Simulation summary

With GGA-PBEsol, we obtain for Sc5ZrRh6 (Cmmm) a lowest ω_opt(Γ) (< 0 if imaginary) of 110.6 1/cm.

With GGA-PBEsol, we obtain for LaNi4In6 (I-42m, tetragonal) a density of states N(E) averaged over approximately E_F ± 0.4 eV of 0.459 states/eV per atom, a modulus of rigidity (Hill average) of 55.02 GPa, a Young's modulus E in the Hill approximation of 138.9 GPa, an elastic tensor component C11 of 190.5 GPa, an elastic tensor component C12 of 40.48 GPa and an elastic tensor component C13 of 58.84 GPa.

Calculations on the (111) surface of Ti6In2N (Fm-3m) (19.1 Å film) with vdW-DF2 yield a calculated energy gap of 0.00 eV.

With GGA-PBEsol, we obtain for rutile-type RuO2 a volume per atom of 10.3 Å³ per atom. Measurements on it find a volume of 10.45 Å³/atom (diffraction).

With GGA-PBEsol, we obtain for Ti2Ru6B (Fm-3m, cubic) a density of states N(E) averaged over approximately E_F ± 0.4 eV of 1.097 states/eV per atom.

With HSE, we obtain for a cadmium-for-copper substitution (Cd_Cu) (site 2 of 5) in Co3Ag4Cu5 (P3m1, trigonal) (20% Cd-doped) (remark: doubtful) a cell spin magnetic moment of 6.462 Bohr magnetons.

Calculations on Ru5Ir3AgCu (P3m1, trigonal) with AM05 yield a density of states N(E) averaged over approximately E_F ± 0.4 eV of 1.019 states/eV per atom, a spin polarization near E_F of 0.21 % and a largest atomic spin magnetic moment of 0.416 Bohr magnetons.

Calculations on Au substituting for Pd in ScZr2PdCu2Al3 (Amm2) (1 in 4) with r²SCAN yield a density of states N(E) averaged over approximately E_F ± 0.4 eV of 0.570 states/eV per atom.

Calculations on a cadmium-for-copper substitution (Cd_Cu) in MgCu2GeTe4 (I-42m, tetragonal) (1 in every 8 substituted) with DFT-LDA (remark: doubtful: it includes the strain energy of another functional's geometry) yield a substitution energy of -0.28 eV.

With HISS, we obtain for a phosphorus-for-oxygen substitution (P_O) (site 2 of 2) in orthorhombic SrZrO3 (Pnma, orthorhombic) (8.33% P-doped) a calculated maximum bandgap in the neighbourhood of the Fermi energy of 1.956 eV, a calculated ε(lowest unoccupied) − ε(highest occupied) of 1.956 eV, a cell spin magnetic moment of 1 Bohr magnetons and a largest atomic spin magnetic moment of 0.546 Bohr magnetons.

Calculations on the (100) surface of Nb2WMo6 (C2/m, monoclinic) (12.1 Å thick film) with HSE yield a work function φ of 3.85 eV.

Calculations on a lead-for-indium substitution (Pb_In) (site 3 of 5) in In5N3P2 (Cm, monoclinic) (1 in every 15 substituted) with r²SCAN yield a substitution energy of 1.44 eV.